Calculated properties

* ScCu$_{5}$ in F$\bar{4}$3m, No. 216: HSE06 electronic DOS in a window of about ±0.2 eV centered on the Fermi energy 0.460 states/eV per atom
* TaWMoN$_{3}$ in R3, No. 146, +1.5% uniaxial strain parallel to [0001]: vdW-DF2 electronic DOS in a window of about ±0.4 eV centered on the Fermi energy 0.444 states/eV per atom
* Ni5Ir in P4/mmm: PBEsol net magnetic moment μ 0.4 Bohr magnetons per atom
* SrCuInS$_{3}$ in Cmcm, No. 63: MACE-MPA-0+D3(BJ) (machine-learned potential) enthalpy of formation -1.1 eV per atom
* MnAu$_{2}$Sn in Fm$\bar{3}$m, No. 225, -1.5% uniaxial strain parallel to [111]: PBEsol net magnetic moment μ 1.0 Bohr magnetons per atom
* Sc$_{4}$ZnCuGa$_{2}$ in P4/mmm, No. 123: r²SCAN-L electronic DOS in a window of about ±0.2 eV centered on the Fermi energy 0.730 states/eV per atom
* Ti6Fe5Al in Immm: optB86b-vdW electronic DOS in a window of about ±0.4 eV centered on the Fermi energy 0.864 states/eV per atom
* Ca$_{2}$FeO$_{3}$Cl in P4/nmm, No. 129: LDA electronic DOS in a window of about ±0.4 eV centered on the Fermi energy 0.341 states/eV per atom, spin polarization around the Fermi energy -73.18 %, maximum local spin moment 3.668 Bohr magnetons [observed: ordered moment = 3.89 μB (for Fe, 4 K, neutron powder diffraction)]